In5AlAs3Bi3 (P3m1) (-3% uniaxial strain along [11-20], other dimensions held) was studied in PET-OMat-S+D3(BJ) (machine-learned potential), where its wavenumber of the lowest-lying optical phonon at the Brillouin zone centre (negative if imaginary) equals 17.96 cm-1.

Within hybrid DFT (HSE06), orthorhombic Au4 Mg1 Ti1 (Cmmm) is found to have a calculated energy band gap of 0.00 eV.

Within PET-MAD-S 1.6+D3(BJ) (machine-learned potential), orthorhombic Ga2 In1 P3 (C222) is found to have a V/N of 21.6 Å3/atom.

orthorhombic Ga2 Mg1 N4 Pb1 (Pmm2) was studied in HSE12, where its calculated lowest direct bandgap equals 1.396 eV.

Within r2SCAN0, tetragonal rutile SnO2 (-3.6% biaxial strain in the (100) plane, other dimensions held) is found to have a calculated lowest direct bandgap of 5.460 eV, an energy difference ΔE with respect to the unstrained lattice of 55.34 meV/atom and a mean in-plane stress σ∥ (positive = tensile) of -21.46 GPa. When unstrained SnO2 (rutile, P42/mnm) is measured, the band gap is 3.7 eV.

Pd4Al3 (Immm) was studied in r2SCAN+SOC, where its density of states within about 0.2 eV of the Fermi energy equals 0.340 states/eV per atom.

B20 PtAl (P213) (-0.8% biaxial strain in the (111) plane) was studied in EAM (force field), where its wavenumber of the lowest-lying optical phonon at the Brillouin zone centre (negative if imaginary) equals 46.85 cm-1.

Within r2SCAN+rVV10, Mn2CoIn (F-43m) (remark: not the ground state) is found to have a V/N of 14.4 Å3/atom.

Within M11-L, hexagonal B4 Hf1 Sc1 (P6/mmm) (1 + 1 superlattice) is found to have a density of states within about 0.4 eV of the Fermi energy of 0.219 states/eV per atom.

trigonal Br1 Co1 O6 Sr1 (P312) (+0.5% uniaxial strain along [0001]) was studied in DFT (r2SCAN), where its length of lattice vector a equals 4.870 angstrom, its c-axis length equals 5.468 angstrom, its theoretical density equals 4.768 g cm⁻³, its mean nearest-neighbor separation equals 1.900 angstrom, its smallest first-neighbour distance of oxygen equals 1.818 angstrom and its maximum distance from O to its first-shell neighbors equals 1.872 angstrom.

TiMoN2 (Pnnm) was studied in DFT (r2SCAN), where its density of states within about 0.2 eV of the Fermi energy equals 0.403 states/eV per atom.

Within DFT (PBEsol), cubic Mg1 Mo1 O6 Ra1 Sr1 (F-43m) (remark: doubtful: two programs disagree under PBEsol) is found to have a static dielectric constant ε0 of 35.2.

Within DFT (PBEsol), monoclinic Co10 Nb1 V1 (C2/m) (remark: doubtful) is found to have a V/N of 10.9 Å3/atom.

Within DFT-LDA, rhombohedral Al1 Ga1 O6 Zn3 (R3m) is found to have a hole effective mass mh* harmonically averaged over directions of 1.084 m_e.

Zn4SeS3Cl4 (P1) was studied in TASK (remark: doubtful), where its hole effective mass mh* harmonically averaged over directions equals 1.394 m_e.

Within hybrid DFT (HSE06), rhombohedral Al2 In3 P2 Sb3 (R3m) is found to have a V/N of 28.8 Å3/atom.

orthorhombic Ga1 Mo6 Ti1 (Amm2) was studied in PET-OMat-S (machine-learned potential) (remark: without LO-TO splitting), where its highest Γ-point phonon frequency equals 277 cm-1.

monoclinic O7 Sc2 Si2 (P21/c) (on the lattice of Y2Si2O7) was studied in DD-r2SCANH, where its calculated energy band gap equals 7.74 eV.

Within LAK, CsLiHgSe2 (I-4m2) is found to have an E_form of -0.94 eV atom⁻¹.

orthorhombic Cs1 Cu1 Se1 (Cmcm) was studied in WC, where its V/N equals 39.7 Å3/atom.

Within hybrid DFT (HSE06), rutile GeO2 (P42/mnm) (+1.8% shear strain between [001] and [100]) (remark: without LO-TO splitting) is found to have a highest Γ-point phonon frequency of 867 cm-1. In the lab, unstrained GeO2 (rutile-type, P42/mnm) shows a highest zone-centre phonon of 873 cm⁻¹ (300 K, micro-Raman spectroscopy).

Within r2SCAN+D4, trigonal Ba2 H6 Zn1 (P-3m1) (+2.4% biaxial strain in the (0001) plane, other dimensions held) is found to have a calculated lowest direct bandgap of 1.982 eV.

orthorhombic Cd1 Mg1 Se2 Te4 Zn4 (C222) (+2.4% shear strain between [100] and [010]) was studied in DFT-LDA, where its energy difference ΔE with respect to the unstrained lattice equals 1.296 meV/atom and its shear stress τ equals 0.631 GPa.

Within r2SCAN+D3(BJ), orthorhombic Hf2 N4 Nb1 Zr1 (Pmmm) is found to have an E_form of -1.78 eV atom⁻¹.